1. (100) HfRe surface (#221): DFT-PBEsol surface energy 3.01 J/m²
2. InAlOTe2 (Cm): r²SCAN+rVV10 bulk modulus 20 GPa
3. K2BaNi2TeO9 (#194): r²SCAN+U magnetic moment 0.00 μB per atom
4. Zn7Mo16TcO56 (P1): DFT-r2SCAN (remark: the magnetic order is undecided) largest atomic moment 1.81 μB, magnetisation 0.02 T, lead of parallel spins over the best other order 0.0 meV per magnetic atom
5. Ga26PbGeAs26 (#160): r²SCANh magnetic moment 0.00 μB per atom
6. (111) face-centered cubic rhodium surface: DFT-r2SCAN surface energy 2.27 J/m²
7. BaPbIn2Ge8N14 (#8): DFT-r2SCAN volume 13.0 Å³ per atom
8. BeCN2 (#36), V_Be^{0} center: DFT-r2SCAN change of the net moment by a vacancy 2 μB
9. LiMgCd2ZnAlS6 (#1), P_S center: r²SCAN+rVV10, against HSE06's band edges defect's acceptor level, above the valence-band top 1.23 eV, defect's deepest level, from the nearer band edge 1.23 eV, peak energy of the acceptor's emission 1.79 eV, defect's classical barrier to capture 2.20 eV
10. BaY6ThON7 (#123): r²SCAN+rVV10 density 6.69 g/cm³, cohesive energy 6.45 eV/atom, states at Fermi level 0.118 per eV per atom
11. RuIr2Al2Si (P4mm): DFT-PBEsol magnetic moment 0.00 μB per atom
12. Zn8FeGa3O9N3 (#1): DFT-r2SCAN magnetic moment 0.00 μB per atom
13. PbGe2O6 (P-31m): r²SCAN+rVV10 magnetic moment 0.00 μB per atom
14. Cu2B2O5 (#12): r²SCAN+U+rVV10 formation energy -1.77 eV per atom
15. Mn3In2Cl8 (#166): r²SCAN+rVV10 largest atomic moment 4.42 μB, magnetisation 0.00 T, lead of parallel spins over the best other order -4 meV per magnetic atom
16. FeNiSb6 (Pn-3): DFT-HSE06 theoretical band gap 0.00 eV; vs expt.: FeNiSb6 (alloy, Im-3): band gap = 0.16 eV (approximate)